First-principles data

full-Heusler ScCo2Sn by DFT (PBEsol) -> electronic density of states near the Fermi level (within about 0.2 eV) 0.390 states/eV per atom, ⟨v_F⟩ 4.037 10⁵ m/s, spin polarization near the Fermi level 75.08 %, maximum site-projected spin moment 0.621 Bohr magnetons; vs experiment: ordered moment = 0.55 μB (for Co, magnetization at 5 K)
Ta4WRu3 (P4/mmm) by DFT (PBEsol) -> electronic density of states near the Fermi level (within about 0.2 eV) 0.905 states/eV per atom, isotropic shear modulus μ (Hill approximation) 69.81 GPa, aggregate Young's modulus Y (VRH) 192.8 GPa, C11 326.5 GPa, C12 283.1 GPa, C13 197.7 GPa
rhombohedral Ni3C, -1% uniaxial strain parallel to [11-20] by DFT (PBEsol) -> electronic density of states near the Fermi level (within about 0.2 eV) 0.655 states/eV per atom, total energy per atom referenced to zero strain 0.498 meV per atom, uniaxial tensile stress (negative in compression) -1.685 GPa
Ag2InSnSb2 (R3m) by BEEF-vdW -> electronic density of states near the Fermi level (within about 0.2 eV) 0.457 states/eV per atom
Cu3Ti-type Cu3Sn, under biaxial strain of +0.8% in the (001) plane by DFT (PBEsol) -> electronic density of states near the Fermi level (within about 0.2 eV) 0.267 states/eV per atom, total energy per atom referenced to zero strain 0.771 meV per atom, average in-plane normal stress (+ tensile, − compressive) 1.236 GPa
Ca6Al2C (C2/m) by HSE12s -> electronic density of states near the Fermi level (within about 0.2 eV) 0.926 states/eV per atom
CrB-type YGe (Cmcm), +1.2% shear, axes [010] and [100] by HSE06 hybrid DFT -> electronic density of states near the Fermi level (within about 0.2 eV) 0.393 states/eV per atom, ⟨v_F⟩ 5.738 10⁵ m/s, total energy per atom referenced to zero strain 0.526 meV per atom, shear stress σ_s 0.624 GPa
W5Ru3 (P-4m2) by DFT (PBEsol) (remark: doubtful) -> electronic density of states near the Fermi level (within about 0.2 eV) 0.918 states/eV per atom